Simulation summary

Formula, Symmetry, System, Functional, Result, experimental value
ScInN2, Cm, -, PBEsol0, calculated minimum direct band gap 3.085 eV, -
O4TiZr, Cmmm, -, DFT (PBE), calculated E_gap 2.1 eV, "O4TiZr (alloy, Pbcn): band gap = 3.65 eV (diffuse reflectance at room temperature)"
Al4MgN6Sn, Cm, -, PET-OMAD-S (machine-learned potential), K0 168 GPa, -
LaNaO6Ti2, Amm2, -, SevenNet-0 (machine-learned potential), volume per atom 12 Å³/atom, -
HfTaAlC, P-3m1, -, DFT (PBEsol), electronic DOS in a window of about ±0.2 eV centered on the Fermi energy 0.305 states/eV per atom, -
alpha-O8Pb3V2, -, -, HSE06 hybrid DFT, calculated E_gap 4.0 eV, -
Br2PPb2Rb, P-6m2, under biaxial strain of +1% in the (0001) plane, r2SCAN meta-GGA, lowest zone-center optical phonon frequency (negative if imaginary) 31.62 cm-1, -
Al6AsN3P2, P3m1, -, DFT (PBEsol), electronic DOS in a window of about ±0.4 eV centered on the Fermi energy 0.077 states/eV per atom, -